| crystal | symmetry | case | expt. | theory | remark | result |
|---|---|---|---|---|---|---|
| Ag2HgGeSe2Te2 | P1 | P1 order with 67% unlike pairs | - | vdW-DF-cx | doubtful: it includes the strain energy of another functional's geometry | configurational energy (C2 ordering taken as zero) 1.060 meV per atom |
| HfZr4Hg | P4/mmm | - | - | LDA | - | heat of formation -0.1 eV atom⁻¹ |
| Al2TaC2 | Immm | at 3 GPa | - | HISS | - | theoretical Eg 0.0 eV |
| Si4H8N2S2 | C2/c | -3% biaxial strain in the (100) plane | - | r²SCAN+rVV10 | - | atomic volume 13 Å³ per atom |
| ordered AlP0.2As0.6Sb0.2 | C2 | C2 order with 50% unlike pairs | - | GFN1-xTB (tight binding) | - | highest Γ-point phonon frequency of the simulation cell 408.8 cm^-1; energy difference ΔE with respect to the Imm2 arrangement having 20% dissimilar-atom pairs 0.449 meV per atom |
| LiCu3 | Pm-3m | on the lattice of AuCu3 | - | PBEsol | doubtful | average vF 7.842 10⁵ m/s |
| Ti4NbN4 | I4/m | - | - | r2SCAN | - | a 6.707 angstrom; c 4.265 angstrom; volumetric mass density 5.893 g/cm³; average nearest-neighbor distance 2.076 angstrom |
| InBi2Se4 | Pbam | - | - | AM05 | - | density of states within about 0.4 eV of the Fermi energy 0.295 states/eV per atom |
| violarite (FeNi2S4) | Fd-3m | - | volume 15.14 Å³/atom (diffraction) | SevenNet-l3i5 (machine-learned potential) | - | atomic volume 15 Å³ per atom |
| ZnSnS3 | R-3 | - | - | LDA | doubtful: it includes the strain energy of another functional's geometry | heat of formation -0.6 eV atom⁻¹ |
| Ti3Mo2Al | P4/mmm | - | - | MACE-MPA-0 (machine-learned potential) | - | second-order elastic constant C44 25.43 GPa; Hill-averaged Poisson ratio 0.373; aggregate compressional wave velocity VP 5.627 km s⁻¹; shear sound speed (polycrystalline) 2.534 km s⁻¹; Debye characteristic temperature from elastic data 336.7 K |
| ordered Sc0.25In0.25Al0.5N | P3m1 | - | - | PBE0 | - | theoretical lowest direct bandgap 3.577 eV |
| Cd2LaRh | Cmcm | - | - | optB86b-vdW | - | density of states within about 0.2 eV of the Fermi energy 0.544 states/eV per atom |
| PbBiAsSe5 | P-1 | - | - | HSE06 | - | volumetric mass density 6.114 g/cm³; average nearest-neighbor distance 2.499 angstrom; a 7.198 angstrom; lattice constant b 8.625 angstrom; c 8.874 angstrom; average distance from the Se site to its first coordination shell 2.578 angstrom |
| Ag3CuS2 | I4_1/a | -1.6% biaxial strain in the (001) plane | - | PBEsol | - | onset of the high-absorption region (α ≥ 10/μm) 1.637 eV; reflectivity R(λ = 589 nm) 41.73 %; index of refraction n for 589 nm light 4.081; index of refraction n for 193 nm light 1.736; k (193 nm) 1.727 |
| MoAg4 | I4/mmm | on the lattice of MoPt4 | - | r2SCAN | doubtful | density of states within about 0.2 eV of the Fermi energy 0.378 states/eV per atom |
| MnPtS2 | R-3m | spins alternating (0001) planes | - | PBEsol | - | net magnetization 0.0 μB per atom |
| Y2Al3InN6 | P1 | - | - | PET-OMAD-S (machine-learned potential) | without LO-TO splitting | highest Γ-point phonon frequency 667 cm^-1 |
| Ca4Ni4Si3Ge | R3 | +4.5% biaxial strain in the (0001) plane | - | r2SCAN | - | a 9.060 angstrom; c 10.19 angstrom; volumetric mass density 3.797 g/cm³; average nearest-neighbor distance 2.468 angstrom; minimum first-shell distance around Ca 2.829 angstrom; longest Ca bond length in the first coordination shell 3.898 angstrom |
| L12 ZrIr3 | - | at 2 GPa | - | HSE06 | - | second-order elastic constant C44 241.0 GPa; Hill-averaged Poisson ratio 0.240; aggregate compressional wave velocity VP 5.592 km s⁻¹; shear sound speed (polycrystalline) 3.271 km s⁻¹; Debye characteristic temperature from elastic data 436.3 K |
| TaV2 | Cmmm | - | - | r2SCAN | - | longest Ta bond length in the first coordination shell 3.115 angstrom |
| Fe3Ir5CoNi | Pm | - | - | PET-OMat-S (machine-learned potential) | - | atomic volume 13 Å³ per atom |
| In4Ga2Se5S | P3m1 | - | - | vdW-DF | - | electron effective mass 0.13 m0 |
| ordered Ge1.5Si1.5C2 | Imm2 | +2.25% shear strain between [010] and [100] | - | GFN1-xTB (tight binding) | - | density of states within about 0.2 eV of the Fermi energy 0.129 states/eV per atom; total energy per atom referenced to zero strain 1.292 meV per atom; τ 1.335 GPa |